Compound  Space group  Case  Method  Remark  Result  experimental value
Mg1 O8 P2 Pb1  C2/m  -  HSE06  -  theoretical minimum direct energy gap 2.824 eV  -
LuZrSbO6  P312  -  HISS  -  theoretical minimum direct energy gap 5.866 eV  -
pseudowollastonite-type SrSiO3  -  +3.6% equibiaxial strain in (001)  GW (G₀W₀@PBEsol)  -  theoretical minimum direct energy gap 6.907 eV  -
Al3P2Sb  Imm2  -  HSE06  -  theoretical minimum direct energy gap 1.298 eV  -
MgCd4O5  I-4  -2.25% uniaxial strain along [001], other dimensions held  PBEsol0+SOC  -  theoretical minimum direct energy gap 2.256 eV; E_strain 3.147 meV/atom; uniaxial stress (tension positive) -3.061 GPa  -
Ga2Al2BAs5  R3m  +1.5% biaxial strain in the (10-10) plane  HSE06  -  theoretical minimum direct energy gap 0.735 eV; E_strain 5.100 meV/atom; average in-plane normal stress (+ tensile, − compressive) 2.535 GPa  -
As1 Ga4 In2 N1 P4  P1  -  DD-RSH-CAM  -  theoretical minimum direct energy gap 1.001 eV  -
Ba1 N2 Ti1  P4/nmm  -  optB88-vdW  -  theoretical minimum direct energy gap 0.845 eV  -
H1 Na1 Se1  P2_1/m  -  LDA  -  theoretical minimum direct energy gap 2.181 eV  -
ordered Ga0.5Al0.5Sb  P3m1  -  TASK  -  theoretical minimum direct energy gap 0.871 eV  -
In4SeS3  Cm  -0.5% biaxial strain in the (100) plane  r2SCAN+D3(BJ)  -  theoretical minimum direct energy gap 1.179 eV  -
ordered Cd0.8Hg0.2Se0.2Te0.8  I-4  under uniaxial strain of +2.4% in the [110] direction, other dimensions fixed  HSE06  -  theoretical minimum direct energy gap 1.031 eV; E_strain 3.676 meV/atom; uniaxial stress (tension positive) 1.426 GPa  -
Al4 As3 Ga2 Sb3  Pmm2  -  DD-RSH-CAM  -  theoretical minimum direct energy gap 1.439 eV  -
ZrPdSn  F-43m  -  evGW@r2SCAN  -  theoretical minimum direct energy gap 1.742 eV  -
PbF2  P42/mnm  -  MN15-L  -  theoretical minimum direct energy gap 4.138 eV  PbF2 (Fm-3m): band gap 5.84 eV (298 K, reflectance)
Ca1 Pb1 Sr2 Te4  P2/m  -  r2SCAN+rVV10  -  theoretical minimum direct energy gap 2.455 eV  -
B2 O6 Pt1 Sr1  R-3  +3% equibiaxial strain in (11-20)  HSE06  -  theoretical minimum direct energy gap 4.036 eV  -
Na2PbI4  Cmmm  -  PBEsol+D3(BJ)  -  theoretical minimum direct energy gap 2.950 eV  -
NaIn3As2Te2  P-4m2  -  HSE12  -  theoretical minimum direct energy gap 1.208 eV  -
Hf1 O3 Zn1  R3c  -  B1WC  -  theoretical minimum direct energy gap 5.196 eV  -
ordered Ba0.5Ca0.5AgAs0.5P0.5  C2/m  -  GW (G₀W₀@r2SCAN)  -  theoretical minimum direct energy gap 0.388 eV  -
GaAl4As2P3  I-4m2  -  r²SCAN  -  theoretical minimum direct energy gap 1.714 eV  -
Ba1 F6 Hf1  R-3m  -  DD-r2SCANH  -  theoretical minimum direct energy gap 12.39 eV  -
BN  F-43m  +3.6% uniaxial strain along [111]  HSE06  -  theoretical minimum direct energy gap 9.332 eV  BN (hexagonal (layered), P63/mmc): smallest direct gap 6.42 eV (film, 300 K, photocurrent excitation spectroscopy)
Be4Si3CN8  C2  -1.2% uniaxial strain along [001]  B3LYP  -  theoretical minimum direct energy gap 5.518 eV  -
ordered Al0.5In0.5N  P-4m2  under uniaxial strain of +3% in the [100] direction, other dimensions fixed  PBEsol  -  theoretical minimum direct energy gap 0.890 eV  Al0.5In0.5N (alloy, wurtzite, P63mc): optical gap 2.56 eV (film, sputtered on sapphire, degenerate n-type 10^20-10^21 cm-3, Burstein-Moss shifted)
As1 Ca1 Cd1 H1  P6_3mc  under uniaxial strain of +1.5% in the [11-20] direction, other dimensions fixed  r²SCAN  -  theoretical minimum direct energy gap 1.521 eV  -
arsenopyrite-type IrN2  -  uniaxial [100] strain of -0.75%  HSE06  -  theoretical minimum direct energy gap 1.851 eV; E_strain 1.304 meV/atom; uniaxial stress (tension positive) -6.214 GPa  -
ordered Sn0.25Si0.75  Pmmn  uniaxial [010] strain of -4.5%  CAM-B3LYP  -  theoretical minimum direct energy gap 3.516 eV  -
beta-PbO2  P42/mnm  -1.2% biaxial strain in the (100) plane  QSGW  doubtful: the step to a band edge, which was taken from another method's bands, may not hold here  theoretical minimum direct energy gap 0.811 eV  -
Hg1 Li2 Se2 Si1 Te2  Fmm2  shear strain of +3.6% between the [010] and [100] directions  mBJ  -  theoretical minimum direct energy gap 1.215 eV  -
Sc2 Se2 Te1  Immm  +1.5% equibiaxial strain in (100)  HSE12  -  theoretical minimum direct energy gap 2.398 eV  -